DFT results

Within PET-OMAD-S (machine-learned potential), Mg6HgTe7 (R3m) is found to have a cell volume per atom of 34 Å³ per atom.

HfZr$_2$GeO$_8$ (Pmm2) was studied in GGA-PBEsol, where its cell volume per atom equals 11 Å³ per atom.

Within GGA-PBEsol, Cs$_2$CuAsBr$_6$ (P4/mmm) (pressurized to 3 GPa) is found to have a cell volume per atom of 27 Å³ per atom.

Within r²SCAN, PtCu6 (R-3m) (at 2.5 GPa) is found to have a cell volume per atom of 12 Å³ per atom.

rocksalt titanium monocarbide was studied in rSCAN, where its cell volume per atom equals 10 Å³ per atom. In the lab, TiC (Fm-3m) shows a volume of 10.13 Å³/atom (diffraction).

B1 lead(II) telluride was studied in PET-OMat-S (machine-learned potential), where its cell volume per atom equals 35 Å³ per atom. Experimentally, it has a volume of 29.18 Å³/atom (diffraction).

ScGaAl$_2$N$_4$ (scandium gallium aluminum nitride) (Pm) was studied in GGA-PBEsol, where its cell volume per atom equals 12 Å³ per atom.

Sc2InN3 (I4/mmm) was studied in GGA-PBEsol, where its cell volume per atom equals 12 Å³ per atom.

Within r²SCAN, Sc2Ni2Sn (P4/mbm) is found to have a cell volume per atom of 17 Å³ per atom. In the lab, Sc2Ni2Sn (P4/mbm) shows a volume of 17.00 Å³/atom (diffraction).

Within PET-OMat-S (machine-learned potential), MgHgCd$_3$S$_5$ (magnesium mercury cadmium sulfide) (R3m) is found to have a cell volume per atom of 26 Å³ per atom.

Within GGA-PBE, DyCoSi4 (Pbam) is found to have a cell volume per atom of 17 Å³ per atom.

Within PET-OMat-S (machine-learned potential), Mn2NiCuSb2 (R3m) is found to have a cell volume per atom of 18 Å³ per atom.

Within GFN1-xTB (tight binding), B$_2$NP (Pmm2) (pressurized to 1 GPa) (remark: doubtful) is found to have a cell volume per atom of 11 Å³ per atom.

spinel cadmium gallate (Fd$\bar{3}$m) (+2% axial strain in the [110] direction) was studied in GGA-PBE, where its cell volume per atom equals 12 Å³ per atom.

Within GGA-PBE, ordered Sn$_{0.5}$Ge$_{0.5}$ (P6$_3$mc) (-0.8% axial strain in the [11$\bar{2}$0] direction) is found to have a cell volume per atom of 30 Å³ per atom.

Within PET-MAD-S 1.6 (machine-learned potential), CaPb$_2$Sb$_2$ (calcium lead antimonide) (P$\bar{3}$m1) is found to have a cell volume per atom of 34 Å³ per atom.

Within WC, ordered Mg$_{0.25}$Cd$_{0.75}$Te (Amm2) is found to have a cell volume per atom of 34 Å³ per atom.

Within LDA, 2H-lead(II) iodide (P$\bar{3}$m1) is found to have a cell volume per atom of 39 Å³ per atom. Measurements on it find a volume of 41.79 Å³/atom (diffraction).

Within r²SCAN, rocksalt titanium mononitride (Fm$\bar{3}$m) is found to have a cell volume per atom of 10 Å³ per atom. In the lab, it shows a volume of 9.49 Å³/atom (diffraction).

SnSi4Ge5 (R3m) (-0.5% biaxial strain in the (10-10) plane) was studied in PET-OMat-S (machine-learned potential), where its cell volume per atom equals 23 Å³ per atom.

Within GGA-PBE, MgCuZn4O6 (P3m1) (-3% biaxial strain in the (0001) plane) is found to have a cell volume per atom of 12 Å³ per atom.

Within LDA, 1T-tin(IV) selenide is found to have a cell volume per atom of 24 Å³ per atom. In the lab, it shows a volume of 25.73 Å³/atom (diffraction).

the Zr-Co-In compound Zr$_2$Co$_2$In (P4/mbm) (-1.5% axial strain in the [100] direction) was studied in SevenNet-l3i5 (machine-learned potential), where its cell volume per atom equals 17 Å³ per atom.

Within rSCAN, MgZn2O3 (P63mc) (at 12 GPa) is found to have a cell volume per atom of 11 Å³ per atom.

Within GGA-PBEsol, ordered Na$_{0.5}$Li$_{0.5}$O (P6$_3$/mmc) is found to have a cell volume per atom of 10 Å³ per atom.

ordered Sc$_{0.5}$Ga$_{0.5}$N (R$\bar{3}$m) was studied in GGA-PBE, where its cell volume per atom equals 11 Å³ per atom.

Within PET-OMat-S (machine-learned potential), 6H-silicon carbide (P6$_3$mc) is found to have a cell volume per atom of 10 Å³ per atom. As measured, SiC (P63mc) has a volume of 10.36 Å³/atom (6-layer polytype, diffraction).

the Mn-Fe-Co-Ni compound MnFeCo$_3$Ni$_3$ (R$\bar{3}$m) (biaxial ε$_∥$ = +0.8%, (0001) plane) was studied in GGA-PBEsol, where its cell volume per atom equals 11 Å³ per atom.

Within LDA, the Li-Ni-Cu-Sn compound LiNi$_3$Cu$_3$Sn (Amm2) is found to have a cell volume per atom of 12 Å³ per atom.

TiPS$_3$ (R$\bar{3}$) was studied in PBE+D3(BJ), where its cell volume per atom equals 18 Å³ per atom.

TaSiC$_2$ (P6$_3$mc) was studied in LDA, where its cell volume per atom equals 12 Å³ per atom.

silicon dioxide (C2/c) (biaxial ε$_∥$ = -0.75%, (001) plane) was studied in non-SCC DFTB (tight binding), where its cell volume per atom equals 14 Å³ per atom. Measurements on unstrained SiO2 (C2/c) find a volume of 17.22 Å³/atom (diffraction).